{"formula": "BP", "sg": "P6_3/mmc", "xc": "GGA-PBE", "N(E) within ~0.2 eV of EF [states/eV per atom]": 0.273, "mean Fermi speed [10⁵ m/s]": 10.47, "relative energy vs. the sphalerite-type polymorph [meV/atom]": 1192}
{"formula": "rock salt CaSe", "sg": "Fm-3m", "xc": "PET-OMat-S (machine-learned potential)", "V/N [Å^3/atom]": 26.6}
{"formula": "ilmenite-type LiNbO3", "sg": "R-3", "expt.": "LiNbO3 (R3c): band gap = 4.0 eV (approximate value)", "xc": "HSE", "calculated band gap Eg [eV]": 5.42}
{"formula": "delafossite AgInO2", "sg": "R-3m", "expt.": "band gap = 2.05 eV (3-layer polytype, powder, diffuse reflectance)", "xc": "HSE06@PBE", "calculated band gap Eg [eV]": 1.55}
{"formula": "C15 LaRu2", "expt.": "volume = 19.10 Å³/atom (diffraction)", "xc": "GGA-PBEsol", "V/N [Å^3/atom]": 18.3}
{"formula": "CuAu-ordered GaAlN2", "sg": "P-4m2", "xc": "GGA-PBEsol", "calculated smallest valence-to-conduction band gap at the same k-point [eV]": 2.797}
{"formula": "cubic CsCaBr3", "xc": "GGA-PBEsol", "lowest Γ-point phonon frequency excluding acoustic modes (imaginary reported as negative) [cm⁻¹]": 28.91}
{"formula": "L12 ScAl3", "sg": "Pm-3m", "case": "pressure: 10 GPa", "xc": "PET-MAD-S 1.6 (machine-learned potential)", "V/N [Å^3/atom]": 15.6}
{"formula": "Sc2AgRh", "sg": "P4/mmm", "xc": "GGA-PBEsol", "crystal density [g/cc]": 7.069, "avg. NN distance rNN [Å]": 2.841, "mean Rh–neighbor distance (8 nearest neighbors) [Å]": 2.841, "mean Ag–neighbor distance (8 nearest neighbors) [Å]": 2.841}
{"formula": "NbAl2Ir", "sg": "P4/mmm", "xc": "LDA", "N(E) within ~0.2 eV of EF [states/eV per atom]": 0.550, "mean Fermi speed [10⁵ m/s]": 4.852}
{"formula": "GaAlNP", "sg": "Pmm2", "xc": "r²SCAN", "enthalpy of formation [eV atom⁻¹]": -0.60}
{"formula": "zinc-blende AlP", "sg": "F-43m", "case": "-0.8% biaxial strain in the (110) plane", "expt.": "unstrained AlP (zincblende, F-43m): band gap = 2.42 eV (300 K, indirect)", "xc": "GW (G0W0@LDA)", "calculated band gap Eg [eV]": 2.29}